Simulation summary

1. AlCl3 (C2/m), -2.25% biaxial strain in the (001) plane: GW (G0W0 from PBE) calculated E_g (direct) 7.911 eV
2. HfZrTi2O8 (Pmm2), +2.4% uniaxial strain along [001]: HSE06+D3(BJ)-ATM calculated E_g (direct) 3.804 eV
3. trigonal GeSi5 (P3m1), +2.25% biaxial strain in the (0001) plane, other dimensions held: GW (G0W0 from PBE) calculated E_g (direct) 1.527 eV
4. monoclinic ordered AlAs0.75Sb0.25 (Cm), +3% biaxial strain in the (010) plane: MS2 calculated E_g (direct) 1.210 eV
5. CdZnTe2 (P3m1): GW (G0W0 from LDA) calculated E_g (direct) 1.192 eV
6. orthorhombic indium(III) telluride (Imm2): HSEsol calculated E_g (direct) 0.744 eV [observed: In2Te3 (F-43m): smallest direct gap = 1.14 eV (298 K)]
7. monoclinic NaP2BiSe6 (P21), -1% biaxial strain in the (001) plane: revPBE+D3(BJ) (remark: doubtful: the k-points may have missed a band edge, or a crossing of bands) calculated E_g (direct) 1.882 eV
8. monoclinic MoSSe (Cm): HSE06@PBE calculated E_g (direct) 1.606 eV
9. rhombohedral ordered In0.5Ga0.5N (R-3m), at 8 GPa: HSE06@PBE calculated E_g (direct) 1.930 eV [observed: In0.5Ga0.5N (alloy, wurtzite, P63mc): band gap = 1.75 eV (film, 295 K, optical absorption)]
10. hexagonal AlGaIn2O6 (P-6m2), +1% biaxial strain in the (0001) plane: GW (G0W0 from PBE) calculated E_g (direct) 3.615 eV
11. rhombohedral ZrGe4SiN8 (R3m): HSE06@PBE calculated E_g (direct) 3.053 eV
12. orthorhombic ordered Ge0.3Si0.7 (Imm2), +3% biaxial strain in the (001) plane, other dimensions held: HSE06@PBE calculated E_g (direct) 1.305 eV
13. tetragonal Cu2LiSbI6 (P4/m): MS2 calculated E_g (direct) 0.204 eV
14. monoclinic GePtS2Se2 (P2/m): LDA calculated E_g (direct) 0.225 eV
15. orthorhombic BiSbS2I2 (Pmn21), +0.5% uniaxial strain along [100]: GW (G0W0 from PBE) calculated E_g (direct) 2.276 eV
16. orthorhombic HfSc2O5 (Cmc21), -3.6% uniaxial strain along [100], other dimensions held: WC calculated E_g (direct) 4.873 eV